Simulation summary

Mo3Ta (space group Fm-3m, cubic) by PET-OMAD-S (machine-learned potential) => volume per atom 15.8 Å3/atom
hexagonal La2O2S (space group P-3m1, trigonal) by PBEsol+D3 => volume per atom 19.1 Å3/atom [expt.: volume = 19.70 Å³/atom (diffraction)]
alpha-Ti (space group P63/mmc), -2.4% biaxial strain in the (0001) plane by PET-OMAD-S (machine-learned potential) => volume per atom 16.3 Å3/atom [expt.: unstrained Ti (P63/mmc): volume = 17.64 Å³/atom (diffraction)]
InTe (space group Fm-3m, cubic), -2% biaxial strain in the (111) plane by CHGNet 0.3.0 (machine-learned potential) => volume per atom 31.0 Å3/atom [expt.: unstrained InTe (Fm-3m): volume = 29.22 Å³/atom (diffraction)]
Cu3Au-type PbPt3 by PET-OMAD-S (machine-learned potential) => volume per atom 16.8 Å3/atom [expt.: volume = 16.71 Å³/atom (diffraction)]
NaO2Tl (space group R-3m, rhombohedral) by MACE-MPA-0+D3(BJ) (machine-learned potential) => volume per atom 13.6 Å3/atom
cubic K3Sb by PBEsol+D3(BJ) => volume per atom 33.7 Å3/atom [expt.: volume = 38.29 Å³/atom (diffraction)]
BGaInN3 (space group Imm2, orthorhombic) by DFT-LDA => volume per atom 10.3 Å3/atom